1. orthorhombic perovskite BaTiO3: DFT-PBE mass per unit volume 5.806 g/cm3, average nearest-neighbor distance 2.065 angstrom, a-axis lattice constant 3.974 angstrom, cell length b 5.770 angstrom, c 5.817 angstrom, mean bond length between the Ba site and its 5 nearest neighbours 2.799 angstrom [lab value: a = 3.984, b = 5.674, c = 5.692 Å (diffraction, on the paper's own axes); BaTiO3 (P4mm): density 6.017 g/cm³ (theoretical (fully dense) density)]
2. PdPt3Si4 (palladium platinum silicide) (space group I4mm): DFT-PBE mass per unit volume 11.34 g/cm3, average nearest-neighbor distance 2.444 angstrom, a-axis lattice constant 4.856 angstrom, c 9.986 angstrom, mean bond length between the Pd site and its 6 nearest neighbours 2.537 angstrom